{"compound": "orthorhombic PbVS3", "space_group": "Cmc21", "system": "no spin", "method": "DFT (PBEsol)", "cell length a [Å]": 6.503, "b-axis lattice constant [Å]": 11.34, "c-axis lattice parameter [Å]": 5.368, "theoretical density [g/cc]": 5.948, "average nearest-neighbor distance [Å]": 2.388}
{"compound": "K5BiO5", "space_group": "C2/m", "method": "r2SCAN meta-GGA", "theoretical density [g/cc]": 3.879, "average nearest-neighbor distance [Å]": 2.365, "cell length a [Å]": 12.20, "b-axis lattice constant [Å]": 5.006, "c-axis lattice parameter [Å]": 7.234, "conventional unit cell angle β [degrees]": 110.2}
{"compound": "tetragonal KCaBi", "space_group": "P4/nmm", "method": "optB88-vdW", "ΔHf [eV atom⁻¹]": -0.8}
{"compound": "orthorhombic FePd3Ni4", "space_group": "Immm", "method": "EAM (force field)", "remark": "without LO-TO splitting", "maximum zone-center phonon frequency (no LO-TO splitting) [cm-1]": 260}
{"compound": "hexagonal TaWMo2Co12", "space_group": "P-6m2", "method": "EAM (force field)", "atomic volume [A^3/atom]": 12}
{"compound": "tetragonal RuNi3Al4", "space_group": "P4/mmm", "method": "HSE06 hybrid DFT", "ΔHf [eV atom⁻¹]": -0.8}
{"compound": "monoclinic BaPd2P2", "space_group": "C2/m", "system": "at 3 GPa", "method": "r2SCAN meta-GGA", "remark": "doubtful", "DOS within ~0.2 eV of EF [states/eV per atom]": 0.387}
{"compound": "Ir2Sn2SeS", "space_group": "Pc", "system": "+1.2% biaxial strain in the (010) plane", "method": "HSE06 hybrid DFT", "atomic volume [A^3/atom]": 20}
{"compound": "rhombohedral HfZr3O8", "space_group": "R-3m", "method": "MACE-MPA-0 (machine-learned potential)", "softest optical mode frequency at q = 0 (negative if unstable) [cm-1]": 77.16}
{"compound": "Co4PdSi5", "space_group": "P4/m", "method": "DFT (PBEsol)", "ΔHf [eV atom⁻¹]": -0.5}
{"compound": "orthorhombic lithium metasilicate", "space_group": "Cmc21", "system": "+3.6% uniaxial strain along [010]", "method": "DFT-LDA", "atomic volume [A^3/atom]": 10, "expt.": "unstrained Li2SiO3 (Cmc21): volume 9.83 Å³/atom (298 K, diffraction)"}
{"compound": "orthorhombic W3Mo4", "space_group": "Fmm2", "system": "-1.6% uniaxial strain along [001]", "method": "MACE-MPA-0 (machine-learned potential)", "atomic volume [A^3/atom]": 16}
{"compound": "TiVPtS6", "space_group": "Cm", "method": "DFT-LDA", "magnetic moment [μB/atom]": 0.1}
{"compound": "orthorhombic HfMo5", "space_group": "Cmmm", "method": "SevenNet-l3i5 (machine-learned potential)", "remark": "without LO-TO splitting", "maximum zone-center phonon frequency (no LO-TO splitting) [cm-1]": 217}
{"compound": "rhombohedral LaZrP2", "space_group": "R-3m", "method": "PET-OMat-S (machine-learned potential)", "Hill shear modulus [GPa]": 56.29, "aggregate Young's modulus Y (VRH) [GPa]": 141.5, "C11 [GPa]": 162.7, "C12 [GPa]": 51.16, "C13 [GPa]": 72.02, "C33 [GPa]": 157.4}
{"compound": "orthorhombic Y6AgIn5", "space_group": "Cmmm", "system": "-0.8% uniaxial strain along [001]", "method": "DFT (PBEsol)", "DOS within ~0.4 eV of EF [states/eV per atom]": 0.660}